## LiAgAl2Sn2Se8 (space group Imm2), +1.5% axial strain along [001] at fixed cross-section
GW (G₀W₀@PBEsol) results
onset of strong absorption (10 per μm): 2.654 eV
reflectance at 589 nm: 24.63 %
refractive index at 589 nm: 2.922
extinction coefficient at 589 nm: 0.353
refractive index at 193 nm: 2.044
extinction coefficient at 193 nm: 2.287

## Ta2Cd (space group Fmmm)
SG4 results
volume: 18.3 Å³ per atom

## Fe3In4 (space group C2/m), pressurized to 16 GPa
PBEsol+DMFT results
calculated band gap: 0.00 eV

## C16H8F2N2O2 (space group P21/c)
PBEsol0 results
calculated band gap: 2.27 eV
lab value: C16H8F2N2O2 (P21/c): optical gap 1.66 eV (film, 20 nm, UV-vis absorption)

## SnPt4S3Se7 (space group P3m1), -2.25% biaxial strain parallel to (0001)
HSE06+D3 results
strain normal to the (0001) plane: 4.865 %

## Fr2HfH6 (space group P-3m1)
r²SCAN0 results
calculated band gap: 4.36 eV

## CrPt4 (space group I4/m)
r²SCAN results
remark: not the ground state
density of states within about 0.2 eV of the Fermi level: 1.321 states/eV per atom
spin polarisation near the Fermi level: 44.29 %
largest spin moment on one atom: 3.264 μB

## PbGeSeO6 (space group P312)
r²SCAN results
elastic Debye temperature: 423.2 K

## KNaMgCdBi2 (space group Pmm2)
r²SCAN results
formation energy: -0.48 eV per atom

## Y6In2N (space group Fm-3m)
MACE-MPA-0 (machine-learned potential) results
bulk modulus: 61 GPa

## KTlO (space group C2/m), -3.6% axial strain along [010] at fixed cross-section
mBJ results
mean electron effective mass: 0.49 electron masses

## K2TlScCl6 (space group P4/mmm)
PBEsol results
volume: 32.0 Å³ per atom

## TiS3 (space group P21/m), +5.4% shear strain between [100] and [010]
PBEsol+DMFT results
largest lasting moment of a d shell in the paramagnet: 0.045 μB
largest instantaneous moment of a d shell: 1.486 μB

## Mn3STe2 (space group Imm2), in the Zn3STe2 lattice
PBEsol+DMFT results
calculated band gap: 2.23 eV

## V3RhGaTe8 (space group R3m)
HSE06 results
largest spin moment on one atom: 1.157 μB

## SbS (space group P63mc)
r²SCAN+D3(BJ) results
energy relative to the P-3m1 structure: 495.4 meV/atom

## W2Hf2C3 (space group C2/m)
PBEsol results
formation energy: -0.60 eV per atom

## MgTi2O4 (space group Cmcm)
PBEsol results
volume: 9.6 Å³ per atom

## CO2 (carbon dioxide) (space group P42/mnm), pressurized to 4 GPa
r²SCAN+rVV10 results
volume: 11.0 Å³ per atom
lab value: CO2 (Pa-3) at ambient pressure: volume 14.82 Å³/atom (150 K, diffraction)

## PdAgZnGa (space group F-43m)
HSE06 results
volume: 15.3 Å³ per atom

## Ca2CuRh3 (space group R-3m)
AM05 results
density of states within about 0.2 eV of the Fermi level: 1.005 states/eV per atom

## HgInN3O6 (space group R3)
PBE0 results
calculated band gap: 3.54 eV

## Hf2CrMn (space group Fm-3m)
r²SCAN results
density: 11.54 g/cm³
mean distance to the nearest neighbour: 2.789 Å
lattice constant a: 6.440 Å
mean distance from the Hf site to its 8 nearest neighbours: 2.789 Å

## AuLi2S2 (space group I4/mmm)
vdW-DF results
calculated band gap: 0.00 eV